Simulation summary

Within MS1, F substituting for O (next to 1 Nb and 2 Ru) in RuNbO4 (P-421m) (1 in 16) is found to have a density of states within about 0.4 eV of the Fermi level of 0.325 states/eV per atom.

Within vdW-DF2, a neutral vacant Rh site in Ba2RuRhGe2 (No. 115) (supercell of 24 atoms) is found to have a density of states within about 0.4 eV of the Fermi level of 0.671 states/eV per atom.

Within vdW-DF2, Fe2Pt3Ni3 (No. 22) is found to have a density of states within about 0.4 eV of the Fermi level of 1.051 states/eV per atom, a spin polarisation near the Fermi level of -52.40 % and a largest spin moment on one atom of 2.925 μB.

Neutral O in an interstitial position in Ti6Ir7Al16 (No. 225) (supercell of 29 atoms) was studied in r2SCAN-L (remark: doubtful), where its density of states within about 0.4 eV of the Fermi level equals 0.475 states/eV per atom.

Experiment gives Mn3Si (Fm-3m) an ordered moment of 1.72 μB (single crystal, for Mn, single-crystal neutron diffraction). Within hybrid DFT (HSE06), D03 trimanganese silicide (remark: doubtful: the run may have ended in a false, metastable or unconverged electronic or spin state) is found to have a density of states within about 0.4 eV of the Fermi level of 0.325 states/eV per atom, a spin polarisation near the Fermi level of -88.83 % and a largest spin moment on one atom of 1.329 μB.

BaMg11Zn (P-1) was studied in HSE12, where its density of states within about 0.4 eV of the Fermi level equals 0.368 states/eV per atom.

Within r2SCAN-L, TiPt8 (No. 139) is found to have a density of states within about 0.4 eV of the Fermi level of 0.838 states/eV per atom.

Within DFT (r2SCAN), Au-site Ni in CrPt6Au (No. 123) (on 1 of 4 sublattice sites) is found to have a density of states within about 0.4 eV of the Fermi level of 1.038 states/eV per atom, a spin polarisation near the Fermi level of 23.97 %, a net spin moment of the cell of 12.58 μB and a largest spin moment on one atom of 2.964 μB.

In-site Pb (site 2 of 3) in LaCu6In6 (No. 12) (on 1 of 12 sublattice sites) was studied in hybrid DFT (HSE06), where its density of states within about 0.4 eV of the Fermi level equals 0.239 states/eV per atom.

Within HISS, Sc-site Lu (next to 4 Cu, 7 Ga and 4 Sc) in Sc3Cu2Ga3 (No. 63) (on 1 of 18 sublattice sites) is found to have a density of states within about 0.4 eV of the Fermi level of 0.372 states/eV per atom.

Within hybrid DFT (HSE06), a neutral vacant Sc site (8-fold site) in Sc4NiCu3 (No. 123) (supercell of 32 atoms) is found to have a density of states within about 0.4 eV of the Fermi level of 0.580 states/eV per atom.

Within DFT (r2SCAN), In-site Si in LaIn2Sn (No. 123) (on 1 of 16 sublattice sites) is found to have a density of states within about 0.4 eV of the Fermi level of 0.490 states/eV per atom.

Within SCAN+rVV10, a neutral vacant Ta site (next to 3 Se and 3 Te) in TaWSe2Te2 (No. 156) (supercell of 36 atoms) is found to have a density of states within about 0.4 eV of the Fermi level of 0.341 states/eV per atom.

Within SG4, a neutral vacant Te site (next to 2 Sn, 1 Te and 1 Ti) in TiSn3S4Te4 (No. 12) (supercell of 36 atoms) is found to have a density of states within about 0.4 eV of the Fermi level of 0.350 states/eV per atom.

Al-site Cu in B2 ruthenium aluminide (on 1 of 16 sublattice sites) was studied in HSEsol, where its density of states within about 0.4 eV of the Fermi level equals 0.605 states/eV per atom.

As-site Pb in SrFe2PAs (No. 107) (on 1 of 5 sublattice sites) was studied in DFT-PBEsol, where its density of states within about 0.4 eV of the Fermi level equals 0.704 states/eV per atom.

Within DFT (r2SCAN), SrMg11Ni (C2/m) is found to have a density of states within about 0.4 eV of the Fermi level of 0.514 states/eV per atom.

Within r2SCAN+SOC, a neutral vacant W site (site 1 of 3) in TaNb2W3C3 (No. 156) (supercell of 36 atoms) is found to have a density of states within about 0.4 eV of the Fermi level of 0.370 states/eV per atom.

Within DFT (r2SCAN), B-site Cl in HfFe5B2 (No. 71) (12.5% Cl doping) is found to have a density of states within about 0.4 eV of the Fermi level of 0.451 states/eV per atom, a spin polarisation near the Fermi level of -8.90 %, a net spin moment of the cell of 45.54 μB and a largest spin moment on one atom of 2.622 μB.

Neutral antisite Zr on the Hf sublattice (site 2 of 2) in Hf4ZrTiN6 (No. 143) (supercell of 36 atoms) was studied in DFT (r2SCAN), where its density of states within about 0.4 eV of the Fermi level equals 0.268 states/eV per atom.

Within SOGGA, a neutral vacant Zn site (site 2 of 4) in ScHf3Zn8 (No. 156) (supercell of 36 atoms) is found to have a density of states within about 0.4 eV of the Fermi level of 0.897 states/eV per atom.

Ca6Mg5Al (No. 12) was studied in DFT (r2SCAN), where its density of states within about 0.4 eV of the Fermi level equals 0.682 states/eV per atom.

Li substituting for Ag (site 1 of 2) in Pt5Ag3 (C2/m) (1 in 9) was studied in rev-vdW-DF2, where its density of states within about 0.4 eV of the Fermi level equals 0.921 states/eV per atom.

Ti-site Pb in B11 TiAu (on 1 of 16 sublattice sites) was studied in DFT (r2SCAN), where its density of states within about 0.4 eV of the Fermi level equals 0.562 states/eV per atom.